When Pt3In (space group Pm-3m) (lattice parameters set to Pt3Ag values) is calculated with GGA-PBE (remark: doubtful), the electronic DOS in a window of about ±0.2 eV centered on the Fermi energy is 0.699 states/eV per atom.
We ran r2SCAN meta-GGA on RuMnO4 (space group Pmmm) (biaxial ε_∥ = -3%, (001) plane) and found that its calculated energy gap is 0.00 eV.
When Ba4PbTi5O15 (space group P4/mmm) is calculated with GGA-PBE, the V/N is 12.9 Å³ per atom.
When Ba3La2S6 (space group I4/mmm) is calculated with PET-OMAD-S (machine-learned potential), the E_form is -1.92 eV atom⁻¹.
We ran GGA-PBE on Ni4As3Bi (space group Pmm2) and found that its unit-cell edge length a is 3.758 Å, its b-axis length is 5.131 Å, its lattice constant c is 6.615 Å, its mass density is 8.704 g/cm^3, its ⟨d_NN⟩ is 2.459 Å and its shortest As–neighbor distance in the first coordination shell is 2.400 Å.
When bcc elemental sodium (pressurized to 4 GPa) is calculated with r2SCAN+D3(BJ), the electronic DOS in a window of about ±0.2 eV centered on the Fermi energy is 0.370 states/eV per atom, the Fermi velocity averaged over the Fermi surface is 11.95 10⁵ m/s, the direction-averaged ω_p is 7.076 eV and the bulk resistivity × MFP, directional mean is 11.40 10⁻¹⁶ Ω m². In the lab, Na (Im-3m) at ambient pressure shows a plasma energy of 5.91 eV (from optical plasma edge, core polarisation neglected).
We ran GGA-PBEsol on ordered Ta0.25Nb0.75N (space group Pmm2) (biaxial ε_∥ = +3%, (001) plane) and found that its unit-cell edge length a is 3.021 Å, its b-axis length is 5.894 Å, its lattice constant c is 4.994 Å, its mass density is 9.631 g/cm^3, its ⟨d_NN⟩ is 2.225 Å and its shortest Ta–neighbor distance in the first coordination shell is 2.216 Å.
We ran PET-OMat-S (machine-learned potential) on Rb2LiBiCl6 (space group P4/mmm) and found that its stiffness matrix element C44 is 3.69 GPa.
When RuNiAl2 (space group P21) is calculated with SevenNet-l3i5 (machine-learned potential), the V/N is 13.3 Å³ per atom.
When zinc-blende tungsten mononitride is calculated with RPBE, the electronic DOS in a window of about ±0.2 eV centered on the Fermi energy is 0.922 states/eV per atom and the Fermi velocity averaged over the Fermi surface is 4.817 10⁵ m/s.
When Pt3Fe (space group Pm-3m) (on the lattice of Ni3Fe) is calculated with EAM (force field), the B_0 is 648 GPa.
When CoZn3O4 (space group Pm) is calculated with DFT-LDA (remark: doubtful), the electronic DOS in a window of about ±0.4 eV centered on the Fermi energy is 0.354 states/eV per atom.
We ran r2SCAN meta-GGA on ordered PtGe0.125Si0.875 (space group Cm) and found that its electronic DOS in a window of about ±0.4 eV centered on the Fermi energy is 0.237 states/eV per atom.
When zinc-blende InP (space group F-43m) (+1.5% biaxial strain in the (001) plane) is calculated with PBE+D3(BJ) (remark: without LO-TO splitting), the highest-frequency Γ mode without LO–TO splitting is 292 1/cm. Experimentally, unstrained InP (zinc blende (B3), F-43m) has a highest zone-centre phonon of 306.9 cm⁻¹ (confocal micro-Raman).
We ran GGA-PBE on Ni21B6Ge2 (space group Fm-3m) and found that its unit-cell edge length a is 10.46 Å.
When Au3In2 (space group P-3m1) (biaxial ε_∥ = -2.4%, (0001) plane) is calculated with GGA-PBE, the electronic DOS in a window of about ±0.2 eV centered on the Fermi energy is 0.300 states/eV per atom, the strain energy is 11.05 meV per atom and the mean in-plane stress (negative in compression) is -2.707 GPa.
We ran revPBE on Na2Mn2PAs (space group P4mm) (FM spin arrangement) and found that its electronic DOS in a window of about ±0.4 eV centered on the Fermi energy is 0.566 states/eV per atom, its spin polarisation of the electronic states near the Fermi level is -17.72 % and its maximum site-projected spin moment is 1.587 Bohr magnetons.
When NiW (space group Pmm2) is calculated with DFT-LDA, the electronic DOS in a window of about ±0.2 eV centered on the Fermi energy is 0.879 states/eV per atom.
We ran SevenNet-l3i5 (machine-learned potential) on CeB6 (cerium hexaboride) (space group Pm-3m) (+0.5% uniaxial strain parallel to [111]) and found that its V/N is 10.0 Å³ per atom. Experimentally, unstrained CeB6 (Pm-3m) has a volume of 10.16 Å³/atom (338 K, diffraction).
When AgBiV2O7 (space group C2) is calculated with PET-OMAD-S (machine-learned potential), the lowest optical phonon frequency at Γ (imaginary shown as negative) is 56.34 1/cm.
When RuCo2 (space group C2/m) is calculated with GGA-PBE, the electronic DOS in a window of about ±0.2 eV centered on the Fermi energy is 1.553 states/eV per atom, the spin polarisation of the electronic states near the Fermi level is -25.26 % and the maximum site-projected spin moment is 1.416 Bohr magnetons.
When Li2FeO2 (space group P-3m1) is calculated with GGA-PBEsol, the magnetic moment per atom is 0.80 μ_B/atom.
When ordered K0.5Na0.5Cl (space group P-3m1) (biaxial ε_∥ = -0.75%, (0001) plane) is calculated with DFT-LDA, the V/N is 23.7 Å³ per atom.
We ran DFT-LDA on zinc-blende boron nitride (uniaxial ε_[111] = +3%, ε_⊥ = 0) and found that its lowest optical phonon frequency at Γ (imaginary shown as negative) is 981.8 1/cm.